Calculated properties

* UCo3C (Pm-3m): r²SCAN formation energy 0.10 eV per atom
* Pt3 Sc2 Zn1 (Cmmm): r²SCAN formation energy -1.08 eV per atom
* As2 Cs1 Na1 Pt1 (Cmcm): r²SCAN+rVV10 formation energy -0.60 eV per atom
* H1 Na1 O1 (Pnma): GGA-PBE formation energy -1.30 eV per atom [measured: H1 Na1 O1 (Cmcm): formation enthalpy = -425.8 kJ/mol (powder, 298.15 K, solution calorimetry in water)]
* Lu3 Mg1 N1 (Pm3̄m): r²SCAN formation energy -0.81 eV per atom
* Na4 Pd1 Se3 (Immm): optB86b-vdW formation energy -0.85 eV per atom
* La1 Se2 Tl1 (Fm3̄m): HSEsol formation energy -1.43 eV per atom
* H1 In1 Lu2 (I4̄m2): r²SCAN formation energy -0.59 eV per atom
* Li2ScAlO4 (I-4m2): r²SCAN formation energy -3.04 eV per atom
* Al3B2P5O20 (P1): r²SCAN formation energy -2.69 eV per atom
* N2 Ta1 (P2₁/c): r²SCAN formation energy -0.81 eV per atom
* Eu1 H3 Ni5 (P6mm): r²SCAN formation energy -0.12 eV per atom